- antimony(III) fluoride (SbF$_3$) in C2/c: HSE06+D3 calculated minimum direct energy gap 5.13 eV, calculated density 4.42 g/cm3, energy relative to competing phases 46 meV/atom; vs observed: SbF3 (orthorhombic, Ama2): density 4.38 g/cm³ (298 K)
- antimony selenoiodide (SbSeI) in Pmn2$_1$: HSE06 calculated minimum direct energy gap 1.17 eV
- Li2TiS3 in C2/c: HSE06 calculated minimum direct energy gap 1.36 eV
- InBr in Cmcm: HSE06 calculated minimum direct energy gap 1.68 eV; vs observed: smallest direct gap 2.33 eV (2 K, polarised reflection)
- Rb$_2$SbSe$_3$Tl in P2$_1$3: HSE06 calculated minimum direct energy gap 2.48 eV
- beta-gallium(II) sulfide in P6$_3$/mmc: HSE06 calculated minimum direct energy gap 3.10 eV, calculated density 3.49 g/cm3, energy relative to competing phases -94 meV/atom; vs observed: smallest direct gap 2.79 eV (powder, diffuse reflectance), density 3.86 g/cm³ (298 K)
- Ga$_2$GeO$_6$Zn in R3: HSE06 calculated minimum direct energy gap 4.34 eV, calculated density 6.43 g/cm3
- RbAuBr3 in C2/m: HSE06 calculated minimum direct energy gap 0.94 eV
- Li-La-Bi compound Li$_3$LaBi$_2$ in P$\bar{3}$m1: HSE06 calculated minimum direct energy gap 1.08 eV
- indium(III) bromide (InBr$_3$) in R$\bar{3}$c: HSE06 calculated minimum direct energy gap 2.12 eV
- Na3BP2 in P21/c: HSE06 calculated minimum direct energy gap 2.78 eV
- Mg2NbN3 in P-1: HSE06 calculated minimum direct energy gap 2.33 eV